- beta-Li3PO4 (space group Pmn2_1, No. 31), under uniaxial strain of +1.6% in the [001] direction: MACE-MPA-0 (machine-learned potential) cell volume per atom 10.3 Å³ per atom; vs lab value: unstrained Li3PO4 (Pmn21): volume 9.72 Å³/atom (diffraction)
- Mn2HfSi2 (space group Pbcm): DFT (PBE) cell volume per atom 13.6 Å³ per atom
- IrTe2 (space group C2/m), +2% biaxial strain in the (001) plane: PW91 cell volume per atom 25.4 Å³ per atom; vs lab value: unstrained IrTe2 (C2): volume 23.77 Å³/atom (100 K, diffraction)
- triclinic NaMnP2O7 (space group P-1, No. 2): PBE+U cell volume per atom 12.1 Å³ per atom; vs lab value: volume 12.18 Å³/atom (diffraction)
- beta-SnSe (space group Cmcm, No. 63): DFT (LDA) cell volume per atom 24.7 Å³ per atom; vs lab value: SnSe (Fm-3m): volume 27.27 Å³/atom (diffraction)
- Y2CuO4 (space group I4/mmm), at 4 GPa: MACE-MPA-0 (machine-learned potential) cell volume per atom 12.4 Å³ per atom
- t-ZrO2, (110) plane strained biaxially by -1%: PET-OMAD-S (machine-learned potential) cell volume per atom 10.9 Å³ per atom; vs lab value: unstrained ZrO2 (P42/nmc): volume 11.13 Å³/atom (diffraction)
- InGaAl2N4 (space group Aem2): DFT (r2SCAN) cell volume per atom 11.8 Å³ per atom
- Zn2CrGe2 (space group Imm2): PET-OMat-S (machine-learned potential) cell volume per atom 18.0 Å³ per atom
- monoclinic ordered RuGe0.5Si0.5 (space group P2_1, No. 4), under uniaxial strain of +0.8% in the [010] direction: DFT (PBE) cell volume per atom 14.0 Å³ per atom
- monoclinic CuCo2AlO4 (space group C2/m, No. 12), (001) plane strained biaxially by -0.75%: PET-OMAD-S (machine-learned potential) cell volume per atom 9.7 Å³ per atom
- cubic Ta (space group Im-3m, No. 229): BLYP cell volume per atom 18.8 Å³ per atom; vs lab value: volume 18.01 Å³/atom (diffraction)
- CdMnSeTe (space group Cm), -1.5% biaxial strain in the (001) plane: DFT (PBEsol) cell volume per atom 28.7 Å³ per atom
- trigonal Ga3P2As (space group P3m1, No. 156): MACE-MPA-0 (machine-learned potential) cell volume per atom 21.8 Å³ per atom
- Ir: GFN1-xTB (tight binding) cell volume per atom 15.3 Å³ per atom; vs lab value: volume 14.15 Å³/atom (diffraction)
- rhombohedral ordered AlP0.5As0.5 (space group R3m, No. 160), (0001) plane strained biaxially by -1.5%: DFT (PBEsol) cell volume per atom 21.2 Å³ per atom
- cubic PdZnAl (space group F-43m, No. 216): DFT (PBE) cell volume per atom 17.5 Å³ per atom
- monoclinic SnSi3CGe3 (space group Cm, No. 8), (001) plane strained biaxially by +1.5%: PET-MAD-S 1.6 (machine-learned potential) cell volume per atom 20.0 Å³ per atom
- tetragonal Ti4Nb3Al9 (space group P4/mmm, No. 123): DFT (PBEsol) cell volume per atom 15.9 Å³ per atom
- tetragonal Ba2SnTiO6 (space group P4/mmm, No. 123), at 3 GPa: rigid-ion Morse (force field) cell volume per atom 13.2 Å³ per atom
- tetragonal KLaCr2O6 (space group P4/mmm, No. 123), at 4 GPa: DFT (r2SCAN) cell volume per atom 11.0 Å³ per atom
- orthorhombic I (space group Fmmm, No. 69): PBE+D3(BJ) cell volume per atom 40.7 Å³ per atom; vs lab value: I (Cmce): volume 42.63 Å³/atom (diffraction)
- hexagonal CoAgRu2 (space group P6/mmm, No. 191): MACE-MPA-0 (machine-learned potential) cell volume per atom 17.0 Å³ per atom
- orthorhombic Ga2AlN3 (space group Cmc2_1, No. 36), (001) plane strained biaxially by -0.8%: MACE-MPA-0 (machine-learned potential) cell volume per atom 11.2 Å³ per atom
- AgCuPtSn (space group F-43m): SevenNet-l3i5 (machine-learned potential) cell volume per atom 16.7 Å³ per atom
- rhombohedral HfTaO4 (space group R-3m, No. 166), under uniaxial strain of -1.5% in the [0001] direction: DFT (PBE) cell volume per atom 10.7 Å³ per atom
- cubic In2O (space group Pn-3m, No. 224): PET-OMat-S (machine-learned potential) cell volume per atom 22.8 Å³ per atom
- trigonal In4Al2P3Sb3 (space group P3m1, No. 156): PET-OMat-S (machine-learned potential) cell volume per atom 29.2 Å³ per atom
- rhombohedral Nb5CN4 (space group R-3m, No. 166), at 5 GPa: DFT (r2SCAN) cell volume per atom 10.7 Å³ per atom
- MnFeCo3Ni3 (space group R-3m), +1.6% biaxial strain in the (0001) plane: MEAM (force field) cell volume per atom 11.5 Å³ per atom
- monoclinic ZnGa2Te4 (space group C2, No. 5): PET-OMat-S (machine-learned potential) cell volume per atom 31.7 Å³ per atom
- orthorhombic ordered Hf0.75Zr0.25C (space group Cmmm, No. 65): DFT (PBEsol) cell volume per atom 12.3 Å³ per atom